Computed values

With rSCAN, we obtain for cobalt blue (CoAl2O4) a largest local magnetic moment (spin contribution) of 2.538 μ_B. Measurements on it find an ordered moment of 2.4 μB (spinel, powder, for Co, 1.6 K, zero-field 59Co NMR with measured hyperfine coupling).

Calculations on tetragonal PbTiO3 [P4mm] with AM05 (remark: doubtful: it relaxed to a cell whose proportions differ from the given one's by over 8%) yield a computed direct band gap of 2.840 eV.

With r2SCAN, we obtain for VNbC2 [P-6m2] a density of electronic states g(E) within roughly 0.2 eV on either side of the Fermi level of 0.486 states/eV per atom, an average band velocity magnitude at E_F of 3.442 10⁵ m/s, a spin polarization near the Fermi level of 8.66 % and a largest local magnetic moment (spin contribution) of 0.852 μ_B.

With PBE, we obtain for tetragonal Al2AsP [P-4m2] (remark: without LO-TO splitting) an ω_max(Γ) of 403 cm^-1.

With PET-OMat-S (machine-learned potential), we obtain for monoclinic Na6S2HCl [C2] a ΔE_f of -0.95 eV per atom.

Calculations on orthorhombic Sn3Ge3Si2 [Pmm2] with GFN1-xTB (tight binding) (remark: without LO-TO splitting) yield an ω_max(Γ) of 363 cm^-1.

With LDA, we obtain for hexagonal tungsten aluminum carbide W3AlC2 [P63/mmc] (remark: doubtful: it includes the strain energy of another functional's geometry) a ΔE_f of 0.10 eV per atom.

With PBE, we obtain for CuIn [Pm-3m] a volume of 17.7 Å3/atom.

Calculations on orthorhombic K2S3 (potassium trisulfide) [Cmc21] (under biaxial strain of +1.5% in the (001) plane) with PBEsol yield a strain energy E_s of 1.465 meV atom⁻¹ and an average of the two in-plane principal stresses (tension taken as positive) of 0.586 GPa.

With optB88-vdW, we obtain for monoclinic In4Al2P5Sb [Cm] (same cell size and shape as In4Al2As5Sb) a computed bandgap energy of 0.00 eV.

Calculations on orthorhombic RhCu intermetallic [Pmma] (uniaxial [010] strain of +2.4%, laterally clamped) with PBE yield a net magnetic moment μ of 0.40 μB/atom.

With B3LYP, we obtain for cubic Ga2PAs [F-43m] (remark: doubtful: it includes the strain energy of another functional's geometry) a configurational energy (P-4m2 ordering taken as zero) of 1.482 meV atom⁻¹.

Calculations on AlGa3B4N4P4 [P-6m2] (+2% biaxial strain in the (0001) plane) with optB88-vdW yield a m_e* of 0.12 m_0.

With vdW-DF-cx, we obtain for AgAlO2 [P4/mmm] (on the lattice of AuAlO2) a computed bandgap energy of 0.00 eV. In the lab, unstrained AgAlO2 (β, cristobalite type) shows a band gap of 2.95 eV.

With PET-OMat-S (machine-learned potential), we obtain for tetragonal Mn2Fe2PtNi5 intermetallic [P4mm] (-1% uniaxial deformation along [001]) a volume of 12.1 Å3/atom.

With PBEsol, we obtain for Hf2CSn MAX phase [P63/mmc] a computed bandgap energy of 0.00 eV.

Calculations on Cs2RbPb3I9 [P-3m1] with PBE yield a lattice parameter along the a axis of 9.029 Å, a cell parameter along the c axis of 11.05 Å, a volumetric mass density of 4.500 g/cm^3 and a ⟨d_NN⟩ of 3.445 Å.

Calculations on WRu2Al [Fm-3m] with r2SCAN yield a density of electronic states g(E) within roughly 0.2 eV on either side of the Fermi level of 1.006 states/eV per atom and an average band velocity magnitude at E_F of 2.531 10⁵ m/s.

With PBEsol, we obtain for monoclinic Ge2STe [Cm] (external pressure of 2 GPa) a volume of 22.0 Å3/atom.

With r2SCAN, we obtain for Ga5PAs4 [R3m] a volume of 22.2 Å3/atom.

With PBEsol, we obtain for hexagonal cadmium telluride (external pressure of 1.5 GPa) a (V − V_0)/V_0 of -3.303 %.

Calculations on rhombohedral Ta3WMo3 intermetallic [R3m] (under biaxial strain of -1.5% in the (0001) plane) with PBEsol yield a lattice parameter along the a axis of 4.433 Å, a cell parameter along the c axis of 19.80 Å, a volumetric mass density of 15.00 g/cm^3, a ⟨d_NN⟩ of 2.709 Å, a shortest Mo–neighbor distance in the first coordination shell of 2.700 Å and a maximum first-shell bond length around molybdenum of 2.815 Å.

Calculations on trigonal TiSn intermetallic [P-3m1] with PBEsol yield a density of electronic states g(E) within roughly 0.2 eV on either side of the Fermi level of 0.982 states/eV per atom, an average band velocity magnitude at E_F of 2.475 10⁵ m/s, a spin polarization near the Fermi level of -29.16 % and a largest local magnetic moment (spin contribution) of 0.827 μ_B.

With PBE, we obtain for monoclinic scandium aluminum gallium nitride Sc2AlGaN4 [Pm] (remark: doubtful) a direction-averaged hole mass m_h (harmonic mean) of 2.721 m_0.

With HSE06@PBE, we obtain for a sheet of W2SSe3 (+0.8% uniaxial strain in its plane, at right angles to a shortest lattice vector) (remark: doubtful) an ionization potential (IP) of 5.56 eV.

With r2SCAN+D3(BJ), we obtain for trigonal SbAlNP [P3m1] (remark: doubtful: it includes the strain energy of another functional's geometry) a ΔE_f of -0.05 eV per atom.

With PBE, we obtain for trigonal yttrium scandium aluminum nitride Y3Sc2AlN6 [P3m1] (+1.2% uniaxial deformation along [11-20]) a volume of 12.7 Å3/atom.

Calculations on InGaO3 [R-3] (+1% uniaxial strain along [1-100]) with PBEsol yield a computed direct band gap of 1.806 eV. When unstrained InGaO3 (β-Ga2O3 type, C2/m) is measured, the band gap is 3.3 eV (approximate).

With PBE, we obtain for orthorhombic strontium zirconium titanium oxide Sr2ZrTiO6 [Amm2] (remark: doubtful) a direction-averaged hole mass m_h (harmonic mean) of 1.431 m_0.

Calculations on rutile niobium dioxide with PBE (remark: doubtful: it includes the strain energy of another functional's geometry) yield a ΔE_f of -2.54 eV per atom. When it is measured, the formation enthalpy is -797 kJ/mol (rutile type).

With PBE, we obtain for orthorhombic strontium titanium tin oxide Sr2TiSnO6 [Amm2] (same cell size and shape as Ba2TiSnO6) a computed bandgap energy of 1.84 eV.

Calculations on wurtzite boron nitride with PBEsol yield a ΔE_f of -1.38 eV per atom. In the lab, it shows a formation enthalpy of -263.2 kJ/mol, or -1.364 eV/atom (powder, 298.15 K, fluorine bomb calorimetry).